In the lab, Lu2O3 (Ia-3) shows a band gap of 5.5 eV. In the lab, Lu2O3 (cubic, Ia-3) shows a density of 9.42 g/cm³ (293 K). We ran HSE on A-type Lu2O3 and found that its calculated direct gap Eg^dir is 5.47 eV and its mass density is 10.33 g/cm3.

Experiment gives BiNiO3 (P-1) an ordered moment of 1.76 μB (for Ni, 5 K, neutron powder diffraction). We ran r2SCAN+U+rVV10 on the bismuth nickel oxide BiNiO3 (space group R3c, No. 161) and found that its highest magnetic moment on any atom is 1.42 Bohr magnetons, its magnetisation μ0M is 0.20 T, its unsigned degree of spin polarisation at EF is 99 % and its lowest energy among non-FM spin configurations, referenced to FM is 33 meV per magnetic atom.

We ran PBE force theorem, mean field on Fe7Al (space group Im-3m) (transition: Curie) and found that its Curie temperature TC in the mean-field approximation (force theorem) is 1830 K.

When perovskite LaInO3 is calculated with r²SCAN, the formation energy is -2.80 eV/atom.

When Ba2EuNiTa2O9 (space group P-3m1, No. 164) is calculated with r2SCAN+U (remark: the magnetic order is undecided), the magnetic moment is 0.00 μB per atom.

When Mn6SiBC2 (space group Amm2, No. 38) is calculated with r²SCAN, the highest magnetic moment on any atom is 2.57 Bohr magnetons, the magnetisation μ0M is 1.65 T, the unsigned degree of spin polarisation at EF is 21 % and the lowest energy among non-FM spin configurations, referenced to FM is 84 meV per magnetic atom.

As measured, Li3RuO4 (P2/c) has a Néel temperature of 40 K (by neutron diffraction, on a powder). When the lithium ruthenium oxide Li3RuO4 (space group I-43m, No. 217) (transition: Néel) is calculated with r2SCAN fit to orders, Monte Carlo, the T_N (fit to magnetic configurations) is 12 K.

When the cesium cobalt oxide CsCoO2 (space group Fdd2, No. 43) is calculated with r2SCAN+U, the mass density is 5.18 g/cm3.

Measurements on CaB2O4 (Pbcn) find a formation enthalpy of -2030.9 kJ/mol, or -3.007 eV/atom (single crystal, 298 K). We ran r²SCAN on CaB2O4 (space group P21/c) and found that its formation energy is -2.92 eV/atom.

We ran r²SCAN on the scandium niobium germanide ScNbGe (space group P-62m, No. 189) and found that its formation energy is -0.56 eV/atom.

We ran r²SCAN on the potassium niobium sulfide KNbS2 (space group P-6m2, No. 187) and found that its magnetic moment is 0.00 μB per atom.

We ran r2SCAN+rVV10 on Rb2GeBr6 (space group P6_3mc, No. 186) and found that its formation energy is -1.24 eV/atom.